First-principles data

Mg2Zn3S3O2 [P1]
functional: HSE
ΔHf: -1.5 eV atom⁻¹

CaO3 [Aea2]
functional: PBEsol+D3(BJ)
remark: doubtful: it includes the strain energy of another functional's geometry
ΔHf: -1.6 eV atom⁻¹

Cd2Ge2PAs3 [C2]
functional: AM05
remark: doubtful: it includes the strain energy of another functional's geometry
ΔHf: -0.1 eV atom⁻¹

Hf3Co2Au3 [P-62m]
functional: N12
remark: doubtful: it includes the strain energy of another functional's geometry
ΔHf: -0.5 eV atom⁻¹

Sr3Ca5 [R-3m]
functional: GGA-PBEsol
ΔHf: 0.0 eV atom⁻¹

Zr2Sn3S7Se3 [Cm]
functional: MACE-MPA-0+D3(BJ) (machine-learned potential)
ΔHf: -0.9 eV atom⁻¹

Hf3Ir3Co3AlIn2 [Imm2]
functional: vdW-DF2
remark: doubtful: it includes the strain energy of another functional's geometry
ΔHf: -0.5 eV atom⁻¹

Mg4CoRh3Si2 [Amm2]
functional: OFR2
remark: doubtful: it includes the strain energy of another functional's geometry
ΔHf: -0.5 eV atom⁻¹

BeHg3Te4 [I-42m]
functional: GGA-PBEsol
ΔHf: -0.2 eV atom⁻¹

Sc3As2S [P-3m1]
functional: r²SCAN
ΔHf: -1.8 eV atom⁻¹

La3IrPd2Sn3 [P-62m]
functional: PET-OMat-S (machine-learned potential)
ΔHf: -0.9 eV atom⁻¹

chalcopyrite CuInS2 [I-42d]
functional: r²SCAN
ΔHf: -0.6 eV atom⁻¹
lab value: formation enthalpy = -221.7 kJ/mol